Computed values

compound  symmetry  system  experiment  functional  remark  result
ZrSi5Ge6  No. 156  -  -  DFT-PBE  -  volume per atom 23.0 Å³/atom
MgLa2BiO6  R-3  at 8 GPa  -  PW91  -  computed band-gap energy 0.00 eV
orthorhombic ZnGeN2  -  (001)-plane biaxial strain: +2.4%, cell clamped out of plane  -  DFT-PBE  -  mean nearest-neighbour distance 1.949 angstrom; shortest Zn–X distance (X in the first shell) 2.089 angstrom; maximum distance from Zn to its first-shell neighbors 2.126 angstrom
Y2O3  No. 164  same cell size and shape as La2O3  unstrained Y2O3 (Ia-3): band gap = 5.6 eV (approximate)  DFT-PBE  -  computed band-gap energy 3.36 eV
ordered Ge2.5Si0.5N4  No. 82  -  -  HSE06@PBE  -  computed band-gap energy 3.74 eV
wurtzite Si0.5Ge0.5  No. 186  +3% equibiaxial strain in (0001)  Si0.5Ge0.5 (diamond-type random alloy, Fd-3m): highest zone-centre phonon = 490 cm⁻¹ (film, 300 K, Raman scattering)  PET-OMat-S (machine-learned potential)  without LO-TO splitting  highest Γ-point phonon frequency 382 cm^-1
TeMoO6  No. 123  at a pressure of 2.5 GPa  -  PBE+U  -  volume per atom 13.7 Å³/atom
RbYS2  No. 166  -  RbYS2 (R-3m): band gap = 4.04 eV (doped, band edge in photoluminescence excitation)  HSE06@PBE  -  computed band-gap energy 3.40 eV